First-principles data

When tetragonal In4AuNi (P4/mmm, no. 123) is calculated with HSE06 (remark: doubtful: it includes the strain energy of another functional's geometry), the energy of formation is -0.2 eV/atom.

We ran TM on monoclinic ReHf2S5Te (Cm, no. 8) and found that its calculated band gap is 0.0 eV.

We ran r2SCAN+D3(BJ) on PtSSe (P3m1) (-0.5% uniaxial strain along [11-20]) and found that its mean transverse strain is 0.275 %.

We ran r2SCAN+SOC on Y5Ti3N8 (R-3m) (+1.6% uniaxial strain along [1-100], other dimensions held) and found that its density of states within about 0.4 eV of the Fermi level is 0.287 states/eV per atom.

When cubic ScRb3F6 (Fm-3m, no. 225) is calculated with WC, the volume is 20 Å³/atom.

We ran AM05 on orthorhombic MgSO (Imm2, no. 44) and found that its volume is 15 Å³/atom.

We ran SevenNet-0 (machine-learned potential) on rhombohedral SnCr2CuO6 (R3, no. 146) and found that its shear modulus (Hill average) is 52.35 GPa, its Young's modulus (Hill average) is 138.5 GPa, its elastic constant C11 is 232.7 GPa, its elastic constant C12 is 128.8 GPa, its elastic constant C13 is 81.48 GPa and its elastic constant C33 is 161.3 GPa.

When trigonal Cd4Hg2S3Se3 (P3m1, no. 156) is calculated with TASK, the calculated band gap is 1.0 eV.

We ran OFR2 on monoclinic Zn6Cd3BeS10 (Pm, no. 6) and found that its calculated band gap is 1.7 eV.

When NiSi2 (Fm-3m) (+1.5% biaxial strain in the (001) plane, other dimensions held) is calculated with SevenNet-l3i5 (machine-learned potential) (remark: without LO-TO splitting), the top optical phonon is 267 cm-1.

When orthorhombic Pd3Fe2Mn2 (Imm2, no. 44) is calculated with PBEsol (remark: doubtful), the density is 10.12 g/cm³, the mean distance to the nearest neighbour is 2.494 Å, the lattice constant a is 2.645 Å, the lattice constant b is 3.547 Å, the lattice constant c is 18.93 Å and the mean distance from the Pd site to its 14 nearest neighbours is 2.819 Å.

When scheelite NbLuO4 (I4_1/a, no. 88) is calculated with PBEsol, the volume is 12 Å³/atom.

We ran MACE-MPA-0 (machine-learned potential) on tetragonal Cu3Zr5 (P4/mmm, no. 123) (+0.5% biaxial strain parallel to (001)) and found that its volume is 19 Å³/atom.

We ran DD-RSH-CAM on tetragonal Zn4Li10O9 (P4_2/nmc, no. 137) (+0.5% biaxial strain parallel to (001)) and found that its calculated band gap is 6.1 eV.

When In2AlPAs2 (P3m1) (at 3 GPa) is calculated with HSE06, the volume is 25 Å³/atom.

We ran LDA on Ru and found that its volume is 13 Å³/atom. As measured, Ru (P63/mmc) has a volume of 13.57 Å³/atom (diffraction).